## YNbO$_{4}$ (yttrium niobate) (F-43m)
vdW-DF3-opt1 results
calculated E$_{gap}$: 4.6 eV
measured: YNbO4 (C2/c): band gap = 4.1 eV

## Li$_{2}$PtGa (F-43m)
vdW-DF2 results
calculated E$_{gap}$: 0.0 eV

## MnMo$_{3}$S$_{8}$ (R-3m)
TM results
calculated E$_{gap}$: 0.0 eV

## InGa$_{2}$N$_{3}$ (I-4m2), uniaxial strain ε = +3% along [001]
DD-RSH-CAM results
remark: doubtful: the k-mesh, or the interpolation on it, may be too coarse
calculated E$_{gap}$: 1.6 eV

## NbAlW$_{10}$ (P-1)
HSE results
calculated E$_{gap}$: 0.0 eV

## GaAl$_{2}$N$_{3}$ (Immm), uniaxial strain ε = -1.6% along [010]
HSE results
calculated E$_{gap}$: 4.2 eV
measured: GaAl2N3 (alloy, P63mc): band gap = 4.87 eV (film, optical transmittance and reflectance)

## antiperovskite Sr$_{3}$NSb (Pm-3m)
PBE0-1/3 results
calculated E$_{gap}$: 2.0 eV
measured: band gap = 1.15 eV (powder, diffuse reflectance)

## NiAgC$_{4}$N$_{4}$ (Cmcm)
rev-vdW-DF2+U results
calculated E$_{gap}$: 0.3 eV

## Sr$_{2}$ScNbO$_{6}$ (C2/m)
SCAN0 results
calculated E$_{gap}$: 5.6 eV

## Ta$_{2}$CrRu (Fm-3m), fixed Ta$_{2}$WRu cell
GGA-PBEsol results
calculated E$_{gap}$: 0.0 eV

## ordered Sc$_{0.625}$In$_{0.375}$N (Immm)
HSE results
calculated E$_{gap}$: 1.7 eV

## SrLa$_{2}$Se$_{2}$F$_{4}$ (I4/mmm)
HSE results
calculated E$_{gap}$: 2.2 eV

## CsGaTe2 (C2/c)
HSE results
calculated E$_{gap}$: 2.1 eV

## B$_{2}$AsSb (P-4m2)
DD-r2SCANH results
calculated E$_{gap}$: 1.4 eV

## BaPd$_{2}$Sn$_{2}$ (P-1)
BEEF-vdW results
calculated E$_{gap}$: 0.0 eV

## MgVO$_{3}$ (Cmcm)
GGA-PBEsol results
calculated E$_{gap}$: 0.9 eV

## K$_{2}$Mg$_{2}$Si$_{2}$O$_{7}$ (P-31m)
HSE results
calculated E$_{gap}$: 7.0 eV

## MgHfO3 (C2/m)
HSE results
calculated E$_{gap}$: 4.7 eV

## Mg$_{2}$GeSiP$_{4}$ (I-4), fixed Mg$_{2}$SnSiP$_{4}$ cell
GLLB-SC results
calculated E$_{gap}$: 2.6 eV

## LaZn$_{3}$ (Pmmn), fixed LaAl$_{3}$ cell
HSE results
calculated E$_{gap}$: 0.0 eV

## Sc2InGa3N6 (P-3m1)
HSE results
calculated E$_{gap}$: 2.6 eV

## NbVN$_{2}$ (P-6)
LDA results
calculated E$_{gap}$: 0.0 eV

## CaTaVO6 (Cm)
mBJ results
calculated E$_{gap}$: 2.9 eV

## CdZnSeTe (R3m), (10-10)-plane biaxial strain: +1.6%
HSE results
calculated E$_{gap}$: 1.4 eV